DFT results

1. BiSbSe3 (R3m): PBE+D4 (remark: without LO-TO splitting) top zone-centre optical mode 196 cm⁻¹
2. ZnHgS2 (P6_3mc): PET-MAD-S 1.6 (machine-learned potential) (remark: without LO-TO splitting) top zone-centre optical mode 322 cm⁻¹
3. HfNiSi (F-43m), +0.75% uniaxial strain along [001]: optB86b-vdW (remark: without LO-TO splitting) top zone-centre optical mode 306 cm⁻¹
4. SnZrBa2O6 (P4/mmm): LDA (remark: without LO-TO splitting) top zone-centre optical mode 741 cm⁻¹
5. AlN: rSCAN (remark: without LO-TO splitting) top zone-centre optical mode 747 cm⁻¹ [measured: AlN (F-43m): highest zone-centre phonon = 646 cm⁻¹ (film, infrared spectroscopic ellipsometry)]
6. Ni2PtMn (Pmmm): MACE-MPA-0 (machine-learned potential) (remark: without LO-TO splitting) top zone-centre optical mode 225 cm⁻¹
7. Sn2Pt2Y (I4/mmm): PET-OMat-S (machine-learned potential) (remark: without LO-TO splitting) top zone-centre optical mode 213 cm⁻¹
8. Bi3Hf2Ba2Br3 (P-6m2): PET-OMat-S (machine-learned potential) (remark: without LO-TO splitting) top zone-centre optical mode 169 cm⁻¹
9. alpha-WSi2: PET-OMat-S (machine-learned potential) (remark: without LO-TO splitting) top zone-centre optical mode 433 cm⁻¹ [measured: WSi2 (I4/mmm): highest zone-centre phonon = 450 cm⁻¹ (film, Raman scattering)]
10. Ba2HfTiO6 (Fm-3m): PBEsol (remark: without LO-TO splitting) top zone-centre optical mode 780 cm⁻¹
11. GaInP2 (P-4m2), same cell size and shape as InGaAs2: PBEsol (remark: without LO-TO splitting) top zone-centre optical mode 291 cm⁻¹ [measured: unstrained GaInP2 (alloy, F-43m): highest zone-centre phonon = 372 cm⁻¹ (infrared transmission)]
12. Al2GaN3 (P3m1), +2% isotropic strain within the (11-20) plane: PBEsol (remark: without LO-TO splitting) top zone-centre optical mode 740 cm⁻¹
13. SnSiGe2 (Pmm2), at 1 GPa: PBE (remark: doubtful; without LO-TO splitting) top zone-centre optical mode 342 cm⁻¹
14. MgZnO2 (P-4m2), +1% biaxial strain in the (001) plane, other dimensions held: PET-MAD-S 1.6 (machine-learned potential) (remark: without LO-TO splitting) top zone-centre optical mode 527 cm⁻¹
15. PbCdSc4 (P-6m2): SevenNet-0 (machine-learned potential) (remark: without LO-TO splitting) top zone-centre optical mode 194 cm⁻¹
16. LaOCl (P4/nmm): PBEsol (remark: without LO-TO splitting) top zone-centre optical mode 461 cm⁻¹
17. CsPbCl3 (R3m), +1% biaxial strain in the (0001) plane, other dimensions held: SevenNet-l3i5 (machine-learned potential) (remark: without LO-TO splitting) top zone-centre optical mode 102 cm⁻¹
18. In2PSb (P-4m2): PET-MAD-S 1.6 (machine-learned potential) (remark: without LO-TO splitting) top zone-centre optical mode 279 cm⁻¹
19. WTe2, sheet, +0.8% biaxial strain in its plane: PBEsol (remark: without LO-TO splitting) top zone-centre optical mode 246 cm⁻¹
20. CsNaGeBr6 (F-43m): PBEsol (remark: without LO-TO splitting) top zone-centre optical mode 217 cm⁻¹
21. GaIn2P3 (Imm2), under +4.5% shear between [010] and [001]: PBEsol (remark: without LO-TO splitting) top zone-centre optical mode 363 cm⁻¹
22. K2Zn3P2Br2 (Ima2): PET-MAD-S 1.6 (machine-learned potential) (remark: without LO-TO splitting) top zone-centre optical mode 448 cm⁻¹
23. NiTe (P63/mmc), on the lattice of PdTe: PBEsol (remark: without LO-TO splitting) top zone-centre optical mode 108 cm⁻¹
24. zinc-blende GaP (F-43m), +1% uniaxial strain along [110]: PBEsol (remark: without LO-TO splitting) top zone-centre optical mode 356 cm⁻¹ [measured: unstrained GaP (F-43m): highest zone-centre phonon = 364.8 cm⁻¹ (far-infrared ellipsometry)]
25. hexagonal CrSi2, ε_[0001] = -1.2%, uniaxial: PET-OMat-S+D3(BJ) (machine-learned potential) (remark: without LO-TO splitting) top zone-centre optical mode 501 cm⁻¹ [measured: unstrained CrSi2 (P6422): highest zone-centre phonon = 456 cm⁻¹ (single crystal, 295 K, circularly polarised Raman)]
26. wurtzite GaSb (P6_3mc), +0.5% isotropic strain within the (0001) plane: r2SCAN (remark: without LO-TO splitting) top zone-centre optical mode 224 cm⁻¹ [measured: unstrained GaSb (zinc blende, F-43m): highest zone-centre phonon = 225.6 cm⁻¹ (Raman scattering)]
27. Al7Tl (R-3m): PET-MAD-S 1.6 (machine-learned potential) (remark: without LO-TO splitting) top zone-centre optical mode 352 cm⁻¹
28. MoTiS4 (P-6m2): PBE+D3(BJ) (remark: without LO-TO splitting) top zone-centre optical mode 445 cm⁻¹
29. L12-ordered CuAu3, +1.5% biaxial (001) strain at constant perpendicular cell length: PBE (remark: without LO-TO splitting) top zone-centre optical mode 140 cm⁻¹
30. ZnMgSe2 (P3m1): PET-OMat-S+D3(BJ) (machine-learned potential) (remark: without LO-TO splitting) top zone-centre optical mode 297 cm⁻¹
31. HgSiNP (P3m1), ε_[11-20] = -0.75%, uniaxial: PET-OMat-S (machine-learned potential) (remark: without LO-TO splitting) top zone-centre optical mode 924 cm⁻¹
32. BSnN2Cl (I-4m2): PET-MAD-S 1.6 (machine-learned potential) (remark: without LO-TO splitting) top zone-centre optical mode 1592 cm⁻¹